formula  space group  measured  functional  volume [Å³/atom]
Tm3YO6  Ibca  -  HSE06 hybrid DFT  14.2
Lu₃C₂  P3̄m1  -  r²SCAN+D4  18.3
Cd₃(AsO₄)₂  P2₁/c  volume = 13.91 Å³/atom (diffraction)  r2SCAN meta-GGA  14.1
NdB₂C  P4₂/mbc  -  r2SCAN meta-GGA  11.8
HgCd3As2I3  Pa-3  -  HSE06 hybrid DFT  31.8
InSbSe3  Pnma  -  HSE06+D3  25.5
KNa3Ta4Si8O28  P1  -  r2SCAN meta-GGA  13.7
K6Hf2ZrTe6Cl3  P-31m  -  r²SCAN+rVV10  30.4